Relaxed structures from a DFT study of GaAs (F-43m) with Tl on 6.25% of the Ga sites (1.4×10²¹ cm⁻³); periodic array of neutral dopants, at the undoped r2SCAN lattice

They can include metastable forms, forms that only their symmetry keeps from distorting, and reference structures, such as a clean host or a free molecule. Many lattices were held, and may come from another functional.

A doped cell (Ga15TlAs16), relaxed in r2SCAN on the undoped crystal's lattice:
{"group": "I-43m", "cell": {"a": 11.336}, "sites": [["As", "8c", 0.1339, 0.1339, 0.1339], ["As", "24g", 0.1236, 0.1236, 0.6255], ["Ga", "6b", 0, 0, 0.5], ["Ga", "24g", 0.0004, 0.2526, 0.2526], ["Tl", "2a", 0, 0, 0]]}
